Simulation summary

Ca2Pd3Si (R-3m) (+1% biaxial strain in the (11-20) plane) was studied in r²SCAN, where its unit-cell parameter a equals 5.633 Å, its c lattice constant equals 12.16 Å, its volumetric mass density equals 6.428 g/cm3, its average nearest-neighbor distance equals 2.717 Å, its distance from calcium to the closest atom in its first coordination shell equals 2.964 Å and its longest Ca bond length in the first coordination shell equals 3.383 Å.
Ti3MoCuNi (No. 139) (+2% (110) biaxial strain) was studied in r²SCAN, where its unit-cell parameter a equals 4.423 Å, its c lattice constant equals 18.08 Å, its volumetric mass density equals 6.798 g/cm3, its average nearest-neighbor distance equals 2.646 Å, its distance from copper to the closest atom in its first coordination shell equals 2.655 Å and its longest Cu bond length in the first coordination shell equals 3.195 Å.
In2AlN3 (P-3m1) (-0.8% biaxial strain in the (0001) plane) was studied in r²SCAN, where its unit-cell parameter a equals 3.125 Å, its c lattice constant equals 7.834 Å, its volumetric mass density equals 7.484 g/cm3, its average nearest-neighbor distance equals 2.194 Å, its distance from indium to the closest atom in its first coordination shell equals 2.275 Å and its longest In bond length in the first coordination shell equals 2.303 Å.
C5N4 (No. 161) (1.5 GPa) was studied in HSE06+D3, where its unit-cell parameter a equals 8.566 Å, its c lattice constant equals 11.22 Å, its volumetric mass density equals 1.622 g/cm3, its average nearest-neighbor distance equals 1.183 Å, its distance from carbon to the closest atom in its first coordination shell equals 1.146 Å and its longest C bond length in the first coordination shell equals 1.476 Å. Measurements on C5N4 (R3c) at ambient pressure find a = 9.062, c = 11.625 Å.
ordered CdSe0.2Te0.8 (No. 160) (-1% (0001) biaxial strain) was studied in HSE06, where its unit-cell parameter a equals 4.538 Å, its c lattice constant equals 56.55 Å, its volumetric mass density equals 5.688 g/cm3, its average nearest-neighbor distance equals 2.774 Å, its distance from tellurium to the closest atom in its first coordination shell equals 2.812 Å and its longest Te bond length in the first coordination shell equals 2.842 Å.
Within HSE06, rock-salt CdS is found to have a unit-cell parameter a of 5.453 Å, a volumetric mass density of 5.918 g/cm3, an average nearest-neighbor distance of 2.727 Å, a distance from sulfur to the closest atom in its first coordination shell of 2.727 Å and a longest S bond length in the first coordination shell of 2.727 Å. When it is measured, a = 5.464 Å (powder). When CdS (greenockite, hexagonal, P63mc) is measured, the density is 4.82 g/cm³.
MgVO3 (Cmcm) (-2% uniaxial strain along [001]) was studied in HSE06, where its unit-cell parameter a equals 5.258 Å, its b equals 10.16 Å, its c lattice constant equals 5.113 Å, its volumetric mass density equals 2.996 g/cm3, its average nearest-neighbor distance equals 1.813 Å and its distance from vanadium to the closest atom in its first coordination shell equals 1.636 Å.
Within r²SCAN, HfTi3CN (Amm2) is found to have a unit-cell parameter a of 3.141 Å, a b of 7.029 Å, a c lattice constant of 7.316 Å, a volumetric mass density of 7.157 g/cm3 and an average nearest-neighbor distance of 2.121 Å.
ZnTe ([111] axis strained uniaxially by -0.8%) was studied in r²SCAN, where its unit-cell parameter a equals 6.105 Å, its volumetric mass density equals 5.634 g/cm3, its average nearest-neighbor distance equals 2.638 Å, its distance from tellurium to the closest atom in its first coordination shell equals 2.638 Å, its longest Te bond length in the first coordination shell equals 2.646 Å and its mean lateral strain ε_lat equals 0.182 %. In experiments on unstrained ZnTe (F-43m), the density is 5.51 g/cm³ (300 K). In experiments on unstrained ZnTe (zincblende, F-43m), a = 6.09 Å (300 K).
CsVCl6 (No. 12) was studied in GGA-PBEsol, where its unit-cell parameter a equals 10.39 Å, its b equals 6.883 Å, its c lattice constant equals 8.159 Å, its volumetric mass density equals 2.773 g/cm3, its average nearest-neighbor distance equals 2.412 Å and its lattice angle β of the conventional cell equals 125.5 degrees.
GaTaO4 (F-43m) was studied in r²SCAN, where its unit-cell parameter a equals 8.429 Å, its volumetric mass density equals 3.490 g/cm3 and its average nearest-neighbor distance equals 1.818 Å.
Mg2Al2S3Te2 (No. 164) (-0.8% (0001) biaxial strain) was studied in HSE06+D3, where its unit-cell parameter a equals 3.897 Å, its c lattice constant equals 16.17 Å, its volumetric mass density equals 3.545 g/cm3, its average nearest-neighbor distance equals 2.413 Å, its distance from aluminum to the closest atom in its first coordination shell equals 2.162 Å and its longest Al bond length in the first coordination shell equals 2.162 Å.
CdPbGeO4 (No. 26) (-0.8% (100) biaxial strain) was studied in r²SCAN, where its unit-cell parameter a equals 3.314 Å, its b equals 9.848 Å, its c lattice constant equals 5.931 Å, its volumetric mass density equals 7.827 g/cm3, its average nearest-neighbor distance equals 2.083 Å and its distance from germanium to the closest atom in its first coordination shell equals 1.887 Å.
Within r²SCAN, Al3AsSb2 (Imm2) is found to have a unit-cell parameter a of 4.254 Å, a b of 12.76 Å, a c lattice constant of 6.006 Å, a volumetric mass density of 4.069 g/cm3, an average nearest-neighbor distance of 2.538 Å and a distance from arsenic to the closest atom in its first coordination shell of 2.469 Å.
ordered Ba0.5Sr0.5Te (No. 123) was studied in r²SCAN, where its unit-cell parameter a equals 4.880 Å, its c lattice constant equals 6.900 Å, its volumetric mass density equals 4.851 g/cm3, its average nearest-neighbor distance equals 3.450 Å, its distance from strontium to the closest atom in its first coordination shell equals 3.450 Å and its longest Sr bond length in the first coordination shell equals 3.451 Å.
ordered Mg0.4Cd0.6S0.8Se0.2 (No. 44) (+1.5% (001) biaxial strain) was studied in r²SCAN, where its unit-cell parameter a equals 4.200 Å, its b equals 4.208 Å, its c lattice constant equals 28.41 Å, its volumetric mass density equals 3.923 g/cm3, its average nearest-neighbor distance equals 2.512 Å and its distance from selenium to the closest atom in its first coordination shell equals 2.563 Å.